Sn2Si3 (R3m)
functional: GFN1-xTB (tight binding)
volume: 26 Å³ per atom

AlZr2 (I4/mcm), +0.5% biaxial strain in the (001) plane
functional: GGA-PBEsol
volume: 20 Å³ per atom

CHfN2Nb2 (P3m1)
functional: LDA
volume: 11 Å³ per atom

In4AsN3 (P-43m), -1.5% uniaxial strain along [001]
functional: LDA
volume: 18 Å³ per atom

CrHf3N7Nb3 (Cm), +0.75% biaxial strain in the (010) plane
functional: LDA
volume: 11 Å³ per atom

In3La (Pm-3m)
functional: rev-vdW-DF2
volume: 27 Å³ per atom

D03 TaW3
functional: EAM (force field)
volume: 16 Å³ per atom

CdHg2Te5Zn2 (Imm2), +1.5% uniaxial strain along [100]
functional: GGA-PBEsol
volume: 32 Å³ per atom

Al2Ni (Immm)
functional: RPBE
volume: 14 Å³ per atom

Ag2O3 (Fdd2), +0.8% uniaxial strain along [001]
functional: PET-OMat-S+D3(BJ) (machine-learned potential)
volume: 13 Å³ per atom
measured: unstrained Ag2O3 (Fdd2): volume = 12.36 Å³/atom (diffraction)

AlHfZn2 (P4/mmm)
functional: PET-OMat-S (machine-learned potential)
volume: 17 Å³ per atom

BaSrTi2O6 (Fm-3m)
functional: PET-OMAD-S (machine-learned potential)
volume: 12 Å³ per atom

AlGaMg2O8Sc2 (Pm)
functional: PET-OMat-S (machine-learned potential)
volume: 11 Å³ per atom

GeNi4Si3Ti4 (Pm)
functional: LDA
volume: 13 Å³ per atom

Au3S2Tl (C2/m)
functional: r²SCAN
volume: 26 Å³ per atom

CdZnSSe (P3m1)
functional: PET-OMAD-S (machine-learned potential)
volume: 23 Å³ per atom